Ca4NiSn8P8 (R-3m) by r²SCAN -> volumetric mass density 4.75 g/cm3, decomposition energy (negative if stable) 80 meV atom⁻¹, cohesive energy per atom 3.67 eV per atom, density of states at the Fermi energy 0.08 per eV per atom
Rb3W2O8 (P-1) by r²SCAN -> shear elastic modulus 14 GPa, modulus of elasticity 36 GPa
La5Au2Bi (I4/mcm) by r2SCAN+rVV10 -> magnetic moment 0.15 μB per atom
Bi4Nb10TcTeO36 (P1) by r²SCAN -> volumetric mass density 6.34 g/cm3, decomposition energy (negative if stable) 16 meV atom⁻¹
Dy2NiSn6 (Cmmm) by r²SCAN -> volumetric mass density 8.42 g/cm3, decomposition energy (negative if stable) -9 meV atom⁻¹, density of states at the Fermi energy 0.32 per eV per atom
ZrTa2O7 (Pnna), H at an interstitial site by the study of a defect (r2SCAN, against HSE06's band edges) -> E_form (mid-gap Fermi level, growth conditions favoring the defect) -0.19 eV
Sc2TaC2Br (P-3m1) by r²SCAN -> theoretical electronic band gap 0.00 eV
Pt2SiP6 (P21/c) by r²SCAN -> magnetic moment 0.00 μB per atom
BaSc4SnSbTe4 (P2/m) by r²SCAN -> atomic volume 32.0 Å³/atom
ordered Mg0.5Zn0.5F2 (Cmmm) by HSE -> theoretical electronic band gap 7.55 eV
Sc2CrZr3N6 (P2/m) by r²SCAN -> ΔHf -1.83 eV per atom
Sc3TaFe8 (P-4m2), (110) surface by r²SCAN -> surface energy per unit area 2.35 J/m^2
Sr3Ge4Se (I4/mcm) by HSE -> theoretical direct band gap 0.94 eV, theoretical band gap including spin-orbit coupling 0.94 eV
ScW3B4 (Amm2) by GGA-PBEsol -> volumetric mass density 12.60 g/cm3, decomposition energy (negative if stable) 65 meV atom⁻¹, density of states at the Fermi energy 0.31 per eV per atom
NbGaGe (Fdd2), (113) surface, slab: large by the study of adsorption in BEEF-vdW (on RPBE's structures) -> σ_BEEF-vdW(ΔE_ads(H)) 0.08 eV, σ_BEEF-vdW(ΔE_ads(N)) 0.20 eV, BEEF-vdW ensemble uncertainty in the adsorption energy difference between H and N 0.19 eV
FeSi2O5(OH) (P-1) by r2SCAN+U+rVV10 -> volumetric mass density 3.13 g/cm3, decomposition energy (negative if stable) 24 meV atom⁻¹; vs experimental value: FeSi2O5(OH) (ferripyrophyllite, C2/m): density = 3.05 g/cm³ (X-ray density from cell)
Cr5B4 (P42/mmc), (111) surface, no spin by GGA-PBEsol -> surface energy per unit area 3.31 J/m^2
RhIr2O6 (P42/mnm) by r²SCAN (remark: the magnetic order is undecided) -> largest atom-resolved magnetic moment 0.16 μB, saturation magnetisation μ_0M_s 0.00 T, absolute spin polarisation at the Fermi level 0.00 %, min(E_non-FM) − EFM -2 meV per magnetic atom
Cs2MgGeTe2Se2 (Cc) by HSE06+D3 -> ΔHf -0.99 eV per atom
BaHfN2 (P21/c) by r2SCAN+rVV10 -> shear elastic modulus 23 GPa, modulus of elasticity 61 GPa
tetragonal BaWO4 by derived from the study of a defect (r2SCAN, against HSE06's band edges), and from the study of self-trapping (r2SCAN, with the carrier's self-interaction removed) -> hole-to-proton replacement energy -1.35 eV
CuMg23Cd7InO32 (Cm) by r2SCANh -> ΔHf -2.38 eV per atom
Ba4As2Br (R-3m), (0001) surface by r²SCAN (remark: on (0001), N next to Ba, H to As and Ba) -> energy barrier for dissociating gaseous NH3 on the surface (r²SCAN) 0.42 eV, energy barrier for NH3 dissociation from the molecularly adsorbed state (r²SCAN) 1.00 eV, r²SCAN transition state energy for dissociative chemisorption of NH3 0.42 eV
FeNiB (C2), (001) surface by r²SCAN -> r2SCAN energy change on adsorption of H2O without dissociation -0.72 eV
alpha-EuB2O4 by r²SCAN -> atomic volume 12.2 Å³/atom; vs experimental value: volume = 12.34 Å³/atom (diffraction)
Os2TiGe (Fm-3m) by HSE -> theoretical electronic band gap 0.59 eV
Co5Ni2Pt5 (P-1), (001) surface by r²SCAN -> vacuum work function 5.02 eV
V2Sb (I4/mmm) by r²SCAN (remark: the magnetic order is undecided) -> magnetic moment 0.00 μB per atom
LaCu2Al10 (Fmmm) by r²SCAN -> atomic volume 16.8 Å³/atom
Cu3S2 (R-3m) by r²SCAN -> magnetic moment 0.00 μB per atom
ScCuGe (P-62m), (11-21) surface by r²SCAN -> r2SCAN energy change on adsorption of NH3 without dissociation -1.33 eV
Tl2TiO5 (Pnma) by r2SCAN+rVV10 -> ΔHf -1.74 eV per atom